Formula, Symmetry, Method, Volume [Å³/atom], observed
C15 Cr2Nb, -, DFT (PBEsol), 13.5, volume = 14.13 Å³/atom (diffraction)
O6Sc2SiZn, R3, DFT (PBEsol), 10.8, -